First-principles data

Compound  Space group  Case  experimental value  Method  Remark  Result
beta-PbF2  -  (001)-plane biaxial strain: +2.4%  unstrained PbF2 (Fm-3m): volume 18.02 Å³/atom (diffraction)  SCAN  -  volume 17 Å³/atom
Al2AsSb  No. 156  -  -  PBEsol  -  lowest optical phonon at the zone centre (negative if imaginary) 35.47 cm⁻¹
tetragonal CsO2  -  -  volume 24.55 Å³/atom (diffraction)  r2SCAN  -  volume 23 Å³/atom
HfZrO4  No. 115  -  -  GW (G0W0 from PBE)  -  calculated band gap 5.9 eV
Pt3TeSe5  No. 157  -  -  LDA  -  density of states within about 0.2 eV of the Fermi level 0.300 states/eV per atom
K4V2O7  No. 12  -  -  PBE+U  -  volume 19 Å³/atom
Ba2LaTaO6  No. 148  -  -  PBE  -  volume 17 Å³/atom
MnCoPt3Fe3  No. 115  -  -  PBE  -  magnetic moment 1.9 μB/atom
ZnAl2  P-3m1  -3% biaxial strain in the (0001) plane, other dimensions held  -  PET-OMAD-S (machine-learned potential)  -  energy relative to the unstrained cell 17.40 meV/atom; mean in-plane stress, positive in tension -6.711 GPa
MnRuO3  No. 161  -  -  r2SCAN  doubtful  density of states within about 0.2 eV of the Fermi level 0.377 states/eV per atom; spin polarisation near the Fermi level 100 %; largest spin moment on one atom 3.358 μB
AlB2N3  Cm  -  -  rev-vdW-DF2  -  volume 9 Å³/atom
Hf3S5Se  No. 156  -  -  PBE  doubtful: it includes the strain energy of another functional's geometry  formation energy -1.6 eV/atom
rhombohedral LaAlO3  -  pressurized to 2 GPa  LaAlO3 (perovskite, R-3c) at ambient pressure: band gap 5.6 eV  PBEsol  -  calculated band gap 3.9 eV
brookite (TiO2)  -  (010)-plane biaxial strain: +0.8%  TiO2 (Pbca): a = 5.145, b = 9.184, c = 5.447 Å (diffraction, on the paper's own axes); unstrained TiO2 (brookite, Pbca): density 4.17 g/cm³ (given as relative density)  PBE  -  lattice constant a 5.207 Å; lattice constant b 9.171 Å; lattice constant c 5.540 Å; density 4.011 g/cm³; mean distance to the nearest neighbour 1.884 Å; shortest distance from O to its first shell of neighbours 1.861 Å
HgCd3S3Se  No. 156  -  -  Stillinger-Weber (force field)  -  bulk modulus 59 GPa
InGaAlP3  P3m1  -1.5% uniaxial strain along [1-100]  -  PBE  -  volume 22 Å³/atom